Computed values

trigonal Mg2ZrN2 (No. 164), -1% uniaxial strain parallel to [0001] by LDA => near-Fermi-level density of states (DOS, window half-width ≈ 0.2 eV) 0.246 states/eV per atom
rhombohedral In3AlSe6 (No. 146) by PBEsol => lowest ω_opt(Γ) (< 0 if imaginary) 50.38 1/cm
monoclinic Ta2VCo2Mo (No. 12) by PET-OMat-S (machine-learned potential) (remark: without LO-TO splitting) => ω_max(Γ) 330 1/cm
Sc4RuCo (I422) by SOGGA => lowest ω_opt(Γ) (< 0 if imaginary) 75.61 1/cm
rhombohedral Ga3Al2N4P (No. 160) by HISS => average volume per atom 12.3 Å³ per atom
tetragonal CaGaN (No. 131) by PBEsol => near-Fermi-level density of states (DOS, window half-width ≈ 0.2 eV) 0.332 states/eV per atom
SrN3Cl (P21/m) by HSE06 (remark: doubtful: it includes the strain energy of another functional's geometry) => ΔEf -0.86 eV atom⁻¹
trigonal Th2NAsO (No. 156) by r2SCAN => static dielectric constant κ 25.0
rhombohedral Sr2LiO2Br (No. 166) by r2SCAN+D4 => average electron effective mass 0.49 m0
orthorhombic MgHg4STe4 (No. 44), -3% uniaxial strain parallel to [001] by r2SCAN => average volume per atom 32.6 Å³ per atom
trigonal HfZrSnSe6 (No. 149) by optB88-vdW (remark: without LO-TO splitting) => ω_max(Γ) 225 1/cm
GaSb by LDA (remark: doubtful: the gap is so narrow that the bands may be crossed or inverted) => computed band gap Eg 0.14 eV; vs experimental value: band gap = 0.75 eV (zincblende, 300 K, direct)
tetragonal HgSnZn2Te4 (No. 82) by PET-OMAD-S (machine-learned potential) (remark: without LO-TO splitting) => ω_max(Γ) 179 1/cm
monoclinic AgInSTe (No. 9) by vdW-DF-C09 (remark: without LO-TO splitting) => ω_max(Γ) 291 1/cm
Cs2HgSnS4 (C2) by LDA => ΔEf -0.87 eV atom⁻¹
rhombohedral Pb3Ge2Se2Te3 (No. 160), keeping the Pb3Sn2Se2Te3 lattice by HSE06 => computed band gap Eg 1.22 eV
TlIn4IBr4 (Imm2) by r2SCAN => average volume per atom 37.8 Å³ per atom
YHBrI (P63mc) by HSE06+D3 => average volume per atom 24.8 Å³ per atom
cubic LaAgZn2 (No. 216) by HISS => lowest ω_opt(Γ) (< 0 if imaginary) 83.17 1/cm
Ti2SiMoC4 (P3m1) by PBEsol+DMFT => maximum long-time d-shell magnetic moment in the paramagnetic phase 0.198 μ_B, largest instantaneous d-shell magnetic moment 1.723 μ_B, effective mass enhancement 1.158
tetragonal Cs3RbS2 (No. 115) by optPBE-vdW => bulk modulus 15 GPa
monoclinic C2ZnN2S2 (No. 14) by HSE06+D3(BJ) (remark: without LO-TO splitting) => ω_max(Γ) 2227 1/cm
rhombohedral ZnCN2 (No. 166), -2.4% equibiaxial strain in (11-20) by vdW-DF-cx => computed band gap Eg 2.03 eV; vs experimental value: unstrained ZnCN2 (I-42d): band gap = 4.32 eV (indirect gap)
cubic Co8N (No. 225), keeping the Mn8N lattice by r2SCAN => magnetic moment per atom 1.69 μ_B/atom